First-principles data

| formula | symmetry | case | theory | result | measured |
|---|---|---|---|---|---|
| tetragonal Co4 Fe5 Ni1 | P4/mmm | - | r2SCAN | volume 11 Å³/atom | - |
| rutile GeO$_2$ | P4$_2$/mnm | +2% (100) biaxial strain, out-of-plane dimension fixed | rigid-ion Morse (force field) | energy relative to the unstrained cell 15.36 meV/atom; mean in-plane stress, positive in tension 12.53 GPa | - |
| orthorhombic Ba2 Cu3 La1 O7 | Pmmm | biaxially strained by -3% in the (001) plane | r2SCAN | longest distance from Ba to its first shell of neighbours 2.979 Å; strain normal to the (001) plane 2.615 % | - |
| cubic double perovskite Ba$_2$BiSbO$_6$ | - | uniaxial strain ∥ [111]: +2% | SevenNet-0 (machine-learned potential) | volume 16 Å³/atom | unstrained Ba2BiSbO6 (Fm-3m): volume = 15.79 Å³/atom (diffraction) |
| monoclinic Al2 As1 Ga2 N3 | Pm | uniaxial strain ∥ [100]: -2% | PBEsol | longest distance from Al to its first shell of neighbours 2.022 Å; mean transverse strain 0.472 % | - |
| monoclinic ordered Mg$_{0.5}$Cd$_{0.25}$Zn$_{0.25}$O | Pm | under +1.12% shear between [001] and [010] | AM05 | energy relative to the unstrained cell 0.151 meV/atom; shear stress 0.334 GPa | - |
| Ca2Ni4Cu2P5 | I4/mmm | - | PBE | lattice constant a 3.903 Å; lattice constant c 24.33 Å | - |
| triclinic Li6 O14 V7 | P$\bar{1}$ | - | PBE+U | formation energy -2.5 eV/atom | - |
| Zr5Sn3O | P63/mcm | +4.5% shear strain between [0001] and [1-100] | PET-OMAD-S (machine-learned potential) | energy relative to the unstrained cell 6.787 meV/atom; shear stress 2.727 GPa | - |
| monoclinic ordered Sn$_{0.5}$Ge$_{0.5}$Sb$_2$Te$_4$ | C2/m | - | MACE-MPA-0 (machine-learned potential) | formation energy -0.1 eV/atom | - |
| orthorhombic Li1 Sb2 | Cmcm | - | PBEsol | longest distance from Li to its first shell of neighbours 3.203 Å | - |
| RuCo4Cu | C2/m | +1.2% uniaxial strain along [100] | PBE | magnetic moment 1.0 μB/atom | - |